Q: What does GGA-PBE give for trigonal PbSiCSn (space group P3m1) (on the lattice of GeSiCSn)?
A: The electronic density of states near the Fermi level (within about 0.2 eV) is 0.323 states/eV per atom.

Q: What does PET-MAD-S 1.6 (machine-learned potential) give for orthorhombic Cs₃RbF₄ (space group Cmmm) (-1.5% uniaxial strain along [100])?
A: The volume per atom is 26 Å3/atom.

Q: What does GGA-PBEsol give for tetragonal SrLaGaO₄ (space group I4mm) (+2% uniaxial strain along [110], other dimensions held)?
A: The avg. NN distance rNN is 2.112 angstrom, the shortest Sr–X distance (X in the first shell) is 2.414 angstrom and the maximum first-shell bond length around strontium is 2.791 angstrom.

When WO3 (P21/c) is measured, the formation enthalpy is -201.45 kcal/mol, or -2.1839 eV/atom (298 K, yellow form).
Q: What does r²SCAN give for h-WO₃ (space group P6/mmm) (remark: doubtful: it includes the strain energy of another functional's geometry)?
A: The formation energy from the elements is -2.2 eV per atom.

Q: What does rev-vdW-DF2 give for hexagonal WMoP₂I₂ (space group P6̄m2)?
A: The electronic density of states near the Fermi level (within about 0.2 eV) is 0.909 states/eV per atom.

Q: What does GGA-PBE give for orthorhombic SrCoGe (space group P2₁2₁2₁)?
A: The formation energy from the elements is -0.3 eV per atom.

Q: What does GGA-PBEsol give for orthorhombic Zr₃N₂O₃ (space group Cmcm) (-1% uniaxial strain along [001])?
A: The calculated band-gap energy is 2.8 eV.

Q: What does revTPSS give for rutile VO2 (space group P42/mnm) (-1.2% biaxial strain in the (001) plane)?
A: The electronic density of states near the Fermi level (within about 0.2 eV) is 0.480 states/eV per atom, the spin polarization near EF is 99.93 % and the largest on-site spin moment is 1.065 μ_B.

Task: estimate the rev-vdW-DF2 result for trigonal GeSc₄Te₇ (space group P3̄m1).
Answer: bulk modulus K 33 GPa

Task: estimate the optB86b-vdW result for Zr2FeAu3 (space group R-3m) (remark: doubtful).
Answer: electronic density of states near the Fermi level (within about 0.2 eV) 1.043 states/eV per atom

As measured, unstrained MnGa4 (Im-3m) has a band gap of 0 eV (a metal, no gap).
Q: What does r²SCAN give for cubic MnGa₄ (space group Im3̄m) (+3.6% biaxial strain in the (001) plane)?
A: The calculated band-gap energy is 0.0 eV.

Q: What does GGA-PBEsol give for trigonal ScAlBN₃ (space group P3m1) (remark: doubtful)?
A: The average electron effective mass is 2.36 m_0.